Calculated properties

AgMn3O2F6 (P21/c) | PBE+U | calculated Eg sampled on the k-grid (possibly larger than the full-zone gap, set to 0 when less than 0.1 eV) 0.26 eV
trigonal In₃PAs₂ (P3m1), (0001)-plane biaxial strain: -1.5% | SCAN (remark: doubtful: the gap is so narrow that the bands may be crossed or inverted) | calculated direct gap Eg,dir 0.041 eV; vs experimental value: unstrained In3PAs2 (alloy, F-43m): band gap = 0.7 eV (0 K, transmission edge and photoluminescence)
monoclinic Y₆InGaN₈ (C2/m) | SevenNet-l3i5 (machine-learned potential) | atomic volume 14.0 Å³/atom
ZrSi2 (Fddd) | revPBE | density of states within about 0.2 eV of the Fermi energy 0.334 states/eV per atom
Bi2AlFeO6 (R3) | MACE-MPA-0 (machine-learned potential) (remark: not the ground state) | lowest zone-centre optic mode frequency (negative when imaginary) 76.99 cm^-1
Ti2NbWCo8 (Pmm2), +2% biaxial strain in the (010) plane | SevenNet-l3i5 (machine-learned potential) | atomic volume 12.6 Å³/atom
tetragonal ScAg (P4/nmm) | LAK | density of states within about 0.2 eV of the Fermi energy 1.130 states/eV per atom | Fermi velocity averaged over the Fermi surface 1.466 10⁵ m/s
rhombohedral Pb₄C₃Ge (R3m) | DFT-LDA | density of states within about 0.2 eV of the Fermi energy 0.195 states/eV per atom